Computed values

## Sc8MgC5 (space group C2/m)
r2SCAN results
formation energy: -0.58 eV per atom

## Cd2 S4 Si1 (space group #82)
r2SCAN+rVV10 results
formation energy: -0.77 eV per atom

## In1 Sc1 Te3 (space group #36)
r2SCAN results
formation energy: -0.93 eV per atom

## Be15GaSi16As32 (space group I-4)
r2SCANh results
formation energy: -0.29 eV per atom

## N36 V1 W18 Zn17 (space group #164)
r2SCAN results
formation energy: -0.43 eV per atom

## Ag1 K1 O1 (space group #139)
r2SCAN+U results
formation energy: -0.94 eV per atom

## Ce1 Rh1 Sb1 (space group #62)
r2SCAN+rVV10 results
formation energy: -1.07 eV per atom

## La3 O1 Pb1 (space group #221)
r2SCAN+rVV10 results
formation energy: -1.66 eV per atom

## B1 Hf1 Rh3 (space group #221)
r2SCAN results
formation energy: -0.82 eV per atom

## In1 Nb1 O8 Te2 (space group #29)
r2SCAN results
formation energy: -1.79 eV per atom

## MgPt (space group P213)
r2SCAN results
formation energy: -0.75 eV per atom
lab value: formation enthalpy = -157 kJ/mol (give or take 0.022, at 298 K, by solution calorimetry)

## InSeS (space group P21/c)
rev-vdW-DF2 results
formation energy: -0.38 eV per atom

## MgTa2N4 (space group Cmcm)
r2SCAN+rVV10 results
formation energy: -1.26 eV per atom

## In1 Ir1 O4 (space group #13)
r2SCAN+rVV10 results
formation energy: -1.21 eV per atom

## Fe7 Ni5 (space group #65)
r2SCAN results
formation energy: -0.06 eV per atom

## Ca1 O16 Zn7 (space group #148)
r2SCANh results
formation energy: -1.03 eV per atom